DFT results

HSE06@PBE predicts that 1T-tin(IV) selenide (+4.5% shear deformation between [1-100] and [11-20]) has a theoretical lowest direct bandgap of 1.456 eV. As measured, unstrained SnSe2 (CdI2 type, P-3m1) has a smallest direct gap of 1.62 eV (single crystal, 300 K, forbidden direct transitions, optical absorption edge).

PET-OMat-S+D3(BJ) (machine-learned potential) gives rhombohedral MnBi<sub>2</sub>Te<sub>4</sub> (space group No. 166) (ε_[11-20] = -4.5%, uniaxial) an E<sub>strained</sub> − E<sub>unstrained</sub> of 9.168 meV per atom and a uniaxial stress (tension positive) of -2.119 GPa.

DFT (LDA) predicts that monoclinic Ni<sub>3</sub>Ru<sub>4</sub> (space group No. 12) (remark: doubtful: it includes the strain energy of another functional's geometry) has a heat of formation of 0.13 eV/atom.

MACE-MPA-0 (machine-learned potential) gives tetragonal ZrOS (space group P4/nmm) (-3.6% biaxial strain in the (110) plane) an E<sub>strained</sub> − E<sub>unstrained</sub> of 39.59 meV per atom and a mean in-plane stress (negative in compression) of -13.34 GPa.

DFT (PBE) gives orthorhombic VMo<sub>3</sub>P<sub>4</sub> (space group No. 25) (ε_[001] = +3%, uniaxial) a theoretical E<sub>gap</sub> of 0.00 eV.

HSEsol gives a freestanding sheet of ordered InTe<sub>0.5</sub>Se<sub>0.5</sub> a theoretical E<sub>gap</sub> of 1.84 eV.

DFT (PBEsol) gives trigonal GaAl<sub>2</sub>AsSb<sub>2</sub> (space group No. 156) an average volume per atom of 26.8 Å³ per atom.

DFT (PBE) gives rhombohedral ordered In<sub>0.5</sub>AlGa<sub>0.5</sub>O<sub>3</sub> (space group No. 146) an average volume per atom of 10.1 Å³ per atom.

DFT (PBE) predicts that cubic tin(IV) sulfide (space group No. 227) (remark: doubtful) has an average high-frequency dielectric constant of 7.012. Experimentally, SnS2 (P-3m1) has an electronic permittivity of 5.7 (along c, infrared reflectivity).

PBE+D3(BJ) predicts that trigonal CaH<sub>2</sub>O<sub>2</sub> (space group No. 164) ((0001) biaxial strain, ε = +1.5%) has a wavenumber of the lowest-lying optical phonon at the Brillouin zone centre (negative if imaginary) of 243.7 cm^-1, an average high-frequency dielectric constant of 2.719, a long-wavelength index of refraction (isotropic average) of 1.649 and a Δn (n<sub>e</sub> − n<sub>o</sub>) of -0.076. As measured, unstrained CaH2O2 (P-3m1) has a refractive index of 1.574 (at 589 nm). As measured, unstrained CaH2O2 (portlandite, P-3m1) has a size of the birefringence of 0.029 (optically negative).

DFT (PBE) gives cubic aluminum nitride (space group No. 216) (ε_[001] = -2%, uniaxial) (remark: without LO-TO splitting) a highest optical phonon frequency at Γ of 646 cm^-1. As measured, AlN (F-43m) has a highest zone-centre phonon of 646 cm⁻¹ (film, infrared spectroscopic ellipsometry).

PET-OMat-S+D3(BJ) (machine-learned potential) gives orthorhombic ordered Ge<sub>0.5</sub>Si<sub>0.5</sub>O<sub>2</sub> (space group No. 65) ((001) biaxial strain, ε = +2%) an E<sub>strained</sub> − E<sub>unstrained</sub> of 8.378 meV per atom and a mean in-plane stress (negative in compression) of 7.267 GPa.

PET-OMAD-S (machine-learned potential) gives monoclinic Ti<sub>2</sub>MoPtSi<sub>4</sub> (space group No. 6) an average volume per atom of 14.3 Å³ per atom.

DFT (PBE) gives CuHfN2 (space group P3m1) (-3% uniaxial strain along [0001]) a mean lateral strain ε<sub>lat</sub> of 0.728 %.

DFT (PBE) gives tetragonal BaPbO<sub>2</sub> (space group No. 123) an average volume per atom of 20.2 Å³ per atom.

SevenNet-l3i5 (machine-learned potential) gives orthorhombic ordered Hf<sub>0.5</sub>Zr<sub>0.5</sub>RuO<sub>4</sub> (space group No. 21) (remark: not the ground state) an average volume per atom of 13.4 Å³ per atom.